Simulation summary

Q: What does optB86b-vdW give for B2 BrCs?
A: The bulk modulus K is 17 GPa.
In experiments on it, the bulk modulus is 15.7 GPa (B2 (CsCl-type)).

Task: estimate the vdW-DF3-opt2, Reuss's bound, as under hydrostatic pressure result for InO4V [Cmcm].
Answer: bulk modulus K 74 GPa
In the lab, it shows a bulk modulus of 69 GPa (CrVO4-type).

Q: What does r²SCAN+D3 give for tetragonal BH4Na [P42/nmc]?
A: The bulk modulus K is 24 GPa.
Measurements on it find a bulk modulus of 22.2 GPa (tetragonal).

Task: estimate the r²SCAN, Reuss's bound at 300 K result for β-F2Pb.
Answer: bulk modulus K 68 GPa
Experiment gives it a bulk modulus of 61 GPa (fluorite).

Q: What does r²SCAN+D4 give for cubic EuO3Ti?
A: The bulk modulus K is 198 GPa.
In the lab, it shows a bulk modulus of 180.9 GPa (cubic perovskite, powder, 300 K, high-pressure x-ray diffraction).